Task: estimate the PET-OMAD-S (machine-learned potential) result for InAuSb<sub>2</sub> (#156) (keeping the InGaSb<sub>2</sub> lattice) (remark: without LO-TO splitting).
Answer: maximum zone-center phonon frequency (no LO-TO splitting) 160 1/cm

Q: What does MACE-MPA-0 (machine-learned potential) give for CdSnO<sub>3</sub> (#155) (remark: without LO-TO splitting)?
A: The maximum zone-center phonon frequency (no LO-TO splitting) is 600 1/cm.

Q: What does PBE give for SiO<sub>2</sub> (#180) (remark: without LO-TO splitting)?
A: The maximum zone-center phonon frequency (no LO-TO splitting) is 1163 1/cm.
In experiments on SiO2 (P42/mnm), the highest zone-centre phonon is 966.2 cm⁻¹ (Raman).

Q: What does MACE-MPA-0 (machine-learned potential) give for CsScHf<sub>2</sub>O<sub>6</sub> (#123) (remark: without LO-TO splitting)?
A: The maximum zone-center phonon frequency (no LO-TO splitting) is 841 1/cm.

Q: What does PET-OMat-S (machine-learned potential) give for hcp Al (P63/mmc) (remark: without LO-TO splitting)?
A: The maximum zone-center phonon frequency (no LO-TO splitting) is 286 1/cm.

Task: estimate the PET-OMAD-S (machine-learned potential) result for ZrV<sub>4</sub>N<sub>5</sub> (#71) (remark: without LO-TO splitting).
Answer: maximum zone-center phonon frequency (no LO-TO splitting) 700 1/cm

Q: What does PBE give for RbKHgO<sub>2</sub> (#107) (uniaxial strain ε = -2.4% along [001]) (remark: without LO-TO splitting)?
A: The maximum zone-center phonon frequency (no LO-TO splitting) is 608 1/cm.

Task: estimate the PBEsol result for ordered Mg<sub>0.5</sub>Hg<sub>0.5</sub>S (#115) (biaxially strained by -3.6% in the (001) plane) (remark: without LO-TO splitting).
Answer: maximum zone-center phonon frequency (no LO-TO splitting) 350 1/cm

Q: What does rev-vdW-DF2 give for MoSTe (#160) (biaxially strained by +2.4% in the (0001) plane) (remark: without LO-TO splitting)?
A: The maximum zone-center phonon frequency (no LO-TO splitting) is 387 1/cm.

Task: estimate the PET-OMat-S (machine-learned potential) result for LiCo<sub>3</sub>C (#221) (remark: without LO-TO splitting).
Answer: maximum zone-center phonon frequency (no LO-TO splitting) 645 1/cm

Task: estimate the PET-OMat-S (machine-learned potential) result for ScAgZr<sub>2</sub>O<sub>6</sub> (#121) (remark: without LO-TO splitting).
Answer: maximum zone-center phonon frequency (no LO-TO splitting) 777 1/cm

Q: What does MACE-MPA-0 (machine-learned potential) give for Mg<sub>6</sub>CdS<sub>7</sub> (#166) (remark: without LO-TO splitting)?
A: The maximum zone-center phonon frequency (no LO-TO splitting) is 388 1/cm.

Task: estimate the Tersoff (force field) result for ordered Ge<sub>0.75</sub>Si<sub>0.25</sub> (#160) (under biaxial strain of +2.4% in the (11-20) plane, other dimensions fixed) (remark: without LO-TO splitting).
Answer: maximum zone-center phonon frequency (no LO-TO splitting) 407 1/cm

Task: estimate the r2SCAN+rVV10 result for PtSeTe (P3m1) (at 2 GPa) (remark: without LO-TO splitting).
Answer: maximum zone-center phonon frequency (no LO-TO splitting) 196 1/cm

Task: estimate the PET-MAD-S 1.6+D3(BJ) (machine-learned potential) result for YInAlN3 (P3m1) (remark: without LO-TO splitting).
Answer: maximum zone-center phonon frequency (no LO-TO splitting) 673 1/cm

Q: What does PBE give for a 2D sheet of TaAsCl (+3.2% uniaxial strain along the shortest lattice vector, other dimensions fixed) (remark: without LO-TO splitting)?
A: The maximum zone-center phonon frequency (no LO-TO splitting) is 295 1/cm.

Task: estimate the PBEsol result for ordered Ba<sub>0.5</sub>Sr<sub>0.5</sub>ZrO<sub>3</sub> (#121) (remark: without LO-TO splitting).
Answer: maximum zone-center phonon frequency (no LO-TO splitting) 786 1/cm

Q: What does LDA give for zinc-blende SiGe (F-43m) (at 2 GPa) (remark: without LO-TO splitting)?
A: The maximum zone-center phonon frequency (no LO-TO splitting) is 421 1/cm.
In experiments on Si0.5Ge0.5 (diamond-type random alloy, Fd-3m), the highest zone-centre phonon is 490 cm⁻¹ (film, 300 K, Raman scattering).

Q: What does PBEsol give for NaLiSe (#129) (remark: without LO-TO splitting)?
A: The maximum zone-center phonon frequency (no LO-TO splitting) is 370 1/cm.

Q: What does PET-OMat-S (machine-learned potential) give for Fe<sub>7</sub>Co<sub>5</sub>Ni<sub>2</sub> (#10) (remark: without LO-TO splitting)?
A: The maximum zone-center phonon frequency (no LO-TO splitting) is 284 1/cm.

Task: estimate the MACE-MPA-0 (machine-learned potential) result for epsilon-Ti<sub>2</sub>N (#136) (uniaxial strain ε = -3% along [100]) (remark: without LO-TO splitting).
Answer: maximum zone-center phonon frequency (no LO-TO splitting) 575 1/cm

Q: What does EAM (force field) give for B2 CoAl (Pm-3m) (at 20 GPa) (remark: without LO-TO splitting)?
A: The maximum zone-center phonon frequency (no LO-TO splitting) is 349 1/cm.

Q: What does PET-OMat-S (machine-learned potential) give for VBGe<sub>2</sub> (#160) (remark: without LO-TO splitting)?
A: The maximum zone-center phonon frequency (no LO-TO splitting) is 503 1/cm.

Task: estimate the MACE-MPA-0+D3(BJ) (machine-learned potential) result for ordered Mg<sub>0.4</sub>Zn<sub>0.6</sub>O (#119) (remark: without LO-TO splitting).
Answer: maximum zone-center phonon frequency (no LO-TO splitting) 599 1/cm

Task: estimate the r2SCAN result for a 2D sheet of WSSe (remark: without LO-TO splitting).
Answer: maximum zone-center phonon frequency (no LO-TO splitting) 419 1/cm

Task: estimate the r2SCAN+rVV10 result for HfSiSe (#129) (remark: without LO-TO splitting).
Answer: maximum zone-center phonon frequency (no LO-TO splitting) 342 1/cm

Q: What does PET-OMat-S+D3(BJ) (machine-learned potential) give for trigonal Te (P3121) (-2.4% biaxial strain in the (0001) plane, other dimensions held) (remark: without LO-TO splitting)?
A: The maximum zone-center phonon frequency (no LO-TO splitting) is 140 1/cm.
In experiments on unstrained Te (hexagonal (trigonal) tellurium, P3121), the highest zone-centre phonon is 141.1 cm⁻¹ (Raman).

Q: What does PBEsol give for ordered Sn<sub>0.5</sub>Ge<sub>0.5</sub>Se<sub>0.5</sub>Te<sub>0.5</sub> (#99) (remark: without LO-TO splitting)?
A: The maximum zone-center phonon frequency (no LO-TO splitting) is 171 1/cm.

Task: estimate the PBEsol result for WMo2 (P-3m1) (+2.4% uniaxial strain along [0001]) (remark: without LO-TO splitting).
Answer: maximum zone-center phonon frequency (no LO-TO splitting) 242 1/cm

Task: estimate the PET-OMAD-S (machine-learned potential) result for PtH<sub>4</sub> (#109) (biaxially strained by +2% in the (001) plane) (remark: without LO-TO splitting).
Answer: maximum zone-center phonon frequency (no LO-TO splitting) 2240 1/cm

Q: What does PBE give for cubic CsPbCl<sub>3</sub> (remark: without LO-TO splitting)?
A: The maximum zone-center phonon frequency (no LO-TO splitting) is 109 1/cm.

Task: estimate the PET-MAD-S 1.6+D3(BJ) (machine-learned potential) result for AlBN<sub>2</sub> (#187) (at 1.5 GPa) (remark: without LO-TO splitting).
Answer: maximum zone-center phonon frequency (no LO-TO splitting) 1272 1/cm